## wurtzite GaAs (space group P63mc), at 0.5 GPa
SevenNet-l3i5 (machine-learned potential) results
remark: without LO-TO splitting
top optical phonon: 220 cm-1
measured: GaAs (P63mc): highest zone-centre phonon 267 cm⁻¹ (nanostructure, Raman scattering at room temperature)

## Hg4PTe2Br (space group Pmm2, orthorhombic)
PET-MAD-S 1.6 (machine-learned potential) results
remark: without LO-TO splitting
top optical phonon: 317 cm-1

## LaLuO3 (space group P3m1), +2% uniaxial strain along [0001]
GGA-PBEsol results
remark: without LO-TO splitting
top optical phonon: 508 cm-1

## TaReMoP3 (space group Amm2)
PET-OMat-S (machine-learned potential) results
remark: without LO-TO splitting
top optical phonon: 426 cm-1

## tin(II) sulfide, free-standing 2D crystal, under an in-plane biaxial strain of +1.5%
PET-OMat-S (machine-learned potential) results
remark: without LO-TO splitting
top optical phonon: 296 cm-1

## Sc2GaN3 (space group P-3m1, trigonal), +1% isotropic strain within the (0001) plane
GGA-PBEsol results
remark: without LO-TO splitting
top optical phonon: 636 cm-1

## GeNbCSn (space group Pmm2, orthorhombic)
PET-OMat-S (machine-learned potential) results
remark: doubtful: it relaxed to a cell whose proportions differ from the given one's by over 8%; without LO-TO splitting
top optical phonon: 582 cm-1

## B2 cobalt monoaluminide, under 6 GPa pressure
EAM (force field) results
remark: without LO-TO splitting
top optical phonon: 317 cm-1

## NbZrTi2Si8 (space group Amm2, orthorhombic)
PET-MAD-S 1.6 (machine-learned potential) results
remark: without LO-TO splitting
top optical phonon: 457 cm-1

## L10 AuAg
EAM (force field) results
remark: without LO-TO splitting
top optical phonon: 157 cm-1

## gallium(III) nitride
revPBE+D3 results
remark: without LO-TO splitting
top optical phonon: 700 cm-1
measured: highest zone-centre phonon 692 cm⁻¹ (300 K, inelastic x-ray scattering)

## Ba2LaNbO6 (space group C2/m, monoclinic), (001) in-plane biaxial strain of -3.6%, no out-of-plane cell relaxation
GGA-PBEsol results
remark: without LO-TO splitting
top optical phonon: 809 cm-1

## BZO (space group I4/mcm, tetragonal), [001] axis strained uniaxially by -1.5%
rigid-ion Morse (force field) results
remark: doubtful: the result may have an error that comes from the set-up or the analysis; without LO-TO splitting
top optical phonon: 898 cm-1
measured: unstrained BaZrO3 (cubic perovskite, Pm-3m): highest zone-centre phonon 516 cm⁻¹ (single crystal, infrared reflectivity with Kramers-Kronig analysis)

## K2CuAs (space group Cmcm)
GGA-PBE results
remark: without LO-TO splitting
top optical phonon: 264 cm-1

## boron nitride (space group P-6m2, hexagonal), (0001) in-plane biaxial strain of -2.4%, no out-of-plane cell relaxation
r2SCAN+rVV10 results
remark: without LO-TO splitting
top optical phonon: 1505 cm-1
measured: unstrained BN (hexagonal, AA' stacking, P63/mmc): highest zone-centre phonon 1366 cm⁻¹ (Raman spectroscopy)

## Ga2AlNAs2 (space group Imm2)
PET-OMat-S (machine-learned potential) results
remark: without LO-TO splitting
top optical phonon: 449 cm-1